DFT results

Crystal	Symmetry	Case	Functional	Remark	Result	experiment
GaNiCr4C2	P-6m2	uniaxial [11-20] strain of +1.5%	r²SCAN	-	DOS within ~0.2 eV of E_F 0.966 states/eV per atom; ΔE vs. the undeformed cell 2.277 meV/atom; σ_uniaxial (tensile > 0) 4.546 GPa	-
La4AsPTe2	Pmm2	-1% biaxial strain in the (001) plane	HSE	-	calculated energy gap 0.0 eV	-
HgPb4Te5	C2/m	-	DFT-LDA	doubtful: it includes the strain energy of another functional's geometry	E_form -0.3 eV per atom	-
LiAl2	Fm-3m	-	RPA@r²SCAN	doubtful: it includes the strain energy of another functional's geometry	E_form 0.2 eV per atom	-
GeBi2Te4	I-4m2	-	r²SCAN	-	atomic volume 34 A^3/atom	GeBi2Te4 (R-3m): volume = 29.61 Å³/atom (diffraction)
Sn2HfO6	P-31m	-	DSH	-	calculated minimum vertical band gap 5.746 eV	-
SiCl3	R-3	-	HSE06+BSE	-	E_b (lowest direct exciton) 2.068 eV; spectral position of the lowest-energy bright exciton 4.453 eV; energy at which optical absorption first reaches 10 per micrometre 4.602 eV; reflectivity at 589 nm 7.532 %; refractive index n (λ = 589 nm) 1.756	-
rutile MgF2	-	-3% isotropic strain within the (001) plane	CHGNet 0.3.0 (machine-learned potential)	-	ΔE vs. the undeformed cell 10.47 meV/atom; average in-plane stress (tensile positive) -5.077 GPa	-
ilmenite-type VCuO3	R-3	uniaxial [0001] strain of +1.5%	BLYP	-	atomic volume 11 A^3/atom	-
ordered Mg1.5Zn0.5Hf2Co3	Pm	-	PET-OMat-S (machine-learned potential)	-	arithmetic mean of the Voigt and Reuss shear moduli 40.88 GPa; Hill-averaged Young's modulus 109.0 GPa; ν_H 0.333; polycrystalline longitudinal elastic wave velocity v_l 4.270 km s⁻¹; transverse elastic wave velocity in the polycrystal 2.136 km s⁻¹; Debye temperature from elastic constants 283.3 K	-
Nb2S5	Pmma	-	HLE17	-	calculated energy gap 0.0 eV	-
ZnBa3P2O	P4/mmm	-	B1WC	-	calculated energy gap 1.3 eV	-